Calculated properties

At the r²SCAN+U+rVV10 level, RbVO2 (I-42d) shows a net magnetization of 0.50 μ_B/atom.
At the r²SCAN+U, with faces that a learned potential relaxed and DFT didn't level, Li2Mn3F12 (P312) shows a nanoparticle formation energy ΔE_f at a size of 5 nm, using slab models relaxed only with a machine-learned interatomic potential of -2.763 eV/atom.
According to an optimally tuned hybrid (PBE-based), WOCl3 (P-421m) has a tuned amount of Fock exchange in the short range of 26.6 % and a Wannier spread Ω of the orbital used for tuning of 7.72 Å².
At the DFT-PBE level, Ti2NiAs (Pmn21) shows a shear modulus of 72 GPa and a Young's modulus of 186 GPa.
At the r²SCANh level, MgTlBi (Pnma) shows a volume per atom of 29.9 Å3/atom.
According to DFT-r2SCAN, YNbC2 (P63/mmc) has a volume per atom of 13.5 Å3/atom.
According to DFT-HSE06, Rb2LaSbSe4 (Cm) has a calculated minimum direct band gap of 1.80 eV.
According to DFT-PBE, PbS (P21/m) has a calculated band-gap energy of 1.84 eV. In experiments on PbS (Fm-3m), the band gap is 0.41 eV (bulk).
According to DFT-r2SCAN, Si2AsPH2 (Pm) has an E_form of -0.08 eV/atom.
At the DFT-r2SCAN level, Na4CoO4F (C2/m) shows an E_form of -1.67 eV/atom.
At the DFT-HSE06 level, BN (Fmm2) shows a calculated minimum direct band gap of 5.94 eV. Measurements on BN (hexagonal (h-BN), P63/mmc) find a smallest direct gap of 6.45 eV (film, doped, 300 K, photocurrent excitation spectroscopy).
At the DFT-HSE06 level, SrCuF5 (C2/c) shows a calculated minimum direct band gap of 3.53 eV and a density of 3.79 g/cc.
At the vdW-DF3-opt2 level, Cu2PO4 (I-42m) shows a reaction energy for O2 evolution of 3.20 eV per molecule.
According to DFT-r2SCAN, Pa3ZrS4 (R-3m) (remark: the magnetic order is undecided) has a net magnetization of 0.05 μ_B/atom.
According to optB86b-vdW, PdSeS (P212121) has a net magnetization of 0.00 μ_B/atom.
At the DFT-PBE level, Ni2PSe (P-6m2) shows an E_form of -0.29 eV/atom.
At the DFT-HSE06 level, PdAsS (C2/c) shows a calculated band-gap energy of 1.45 eV.
According to spin-polarised G0W0 from r²SCAN, FeGa2O4 (I41/amd) (start: r²SCAN) has an energy separation from the CBM up to the lowest empty d state in one-shot GW on r2SCAN of 1.78 eV.
According to DFT-r2SCAN, Li3Mn2Fe3O8 (Pc) has an E_form of -1.93 eV/atom.
According to r²SCAN+rVV10, TlCl (I41/amd) has an E_form of -1.19 eV/atom. Experimentally, TlCl (Pm-3m) has a formation enthalpy of -49.37 kcal/mol (298 K).
At the DFT-r2SCAN level, La2Ni6Zn11 (R32) shows a volume per atom of 14.8 Å3/atom.
According to DD-r²SCANH with spin-orbit coupling, Cs2SiF6 (P-3m1) has a calculated band-gap energy of 13.07 eV.
According to DFT-r2SCAN, MgMo2S4 (P-1) has a shear modulus of 57 GPa and a Young's modulus of 142 GPa.
According to r²SCAN+U, CsMoCl3 (C2/c) has a density of 3.51 g/cc and a signed distance to the hull of all other phases (positive above) of 120 meV/atom.